DFT results

- AgMoOF5 (P-1): HSE06 calculated band gap 2.81 eV
- ThMo6Te3Se5 (R3): HSE06 calculated band gap 1.09 eV
- NiSiSe (Pca21): DD-r²SCANH with spin-orbit coupling calculated band gap 0.33 eV
- NaZnAs (P4/nmm): HSE06 calculated band gap 1.15 eV
- LiNdO2 (P21/c): HSE06 (remark: 4f levels left out) calculated band gap 5.01 eV
- ScNb3O6 (R-3): r²SCANh calculated band gap 1.14 eV
- LiMg6ScO8 (Fm-3m): r²SCAN+rVV10 calculated band gap 5.84 eV
- alpha-bismuth triborate (C2): HSE06 calculated band gap 5.42 eV [measured: band gap = 4.55 eV (single crystal)]
- aragonite-type barium carbonate: HSE06 calculated band gap 6.29 eV
- Ag2B4O7 (Fdd2): HSE06 calculated band gap 3.97 eV
- CuZn2GaS4 (I-4): r²SCAN+rVV10 calculated band gap 1.67 eV
- zinc oxide (F-43m): HSE06 calculated band gap 2.41 eV [measured: band gap = 3.27 eV (zinc blende)]
- SrMg2TeO6 (C2/m): r2SCAN calculated band gap 3.86 eV
- Ba4Tc6O19 (I23): HSE06 calculated band gap 0.09 eV
- AcRhC2 (P41): r2SCAN calculated band gap 0.19 eV
- LiTaO2 (R3m): HSE06 calculated band gap 2.71 eV
- Si16BC14N (Pmm2): an optimally tuned hybrid calculated band gap 1.88 eV
- SrCaAgInAs2H2 (Pmna): HSE06 calculated band gap 1.58 eV
- NaBi2CuTe4 (R3m): r²SCANh calculated band gap 1.09 eV
- Ca4LaBiTa2O12 (P1): HSE06 calculated band gap 4.90 eV
- Bi2SeS2 (Pnma): r²SCAN+rVV10 calculated band gap 1.44 eV
- Pb4La4Ti7O24 (P3): r²SCANh calculated band gap 3.14 eV
- Na2BiTi2TaO3F12 (Cc): r²SCANh calculated band gap 5.02 eV
- La3AlTiS7 (P63): HSE06 calculated band gap 1.25 eV
- MgCd4Ge2Te4Se3 (P3m1): r2SCAN calculated band gap 1.08 eV
- Na3Nb3MoTe8 (P63/mmc): HSE06 calculated band gap 1.05 eV
- Tl4(TeO3)3 (R3): HSE06 calculated band gap 3.36 eV
- NiV2O5 (Cmcm): r²SCAN+U calculated band gap 2.12 eV
- Cd7ZnTe8 (F-43m): DD-r²SCANH with spin-orbit coupling calculated band gap 1.61 eV
- Ba2ScSbO6 (Fm-3m): HSE06 calculated band gap 5.35 eV [measured: band gap = 4.2 eV (powder, diffuse reflectance)]
- SnGeO4 (Cmmm): HSE06 calculated band gap 3.05 eV
- hexagonal GST-147: HSE06 calculated band gap 0.50 eV [measured: GeSb4Te7 (amorphous): optical gap = 0.5 eV (film, optical transmission)]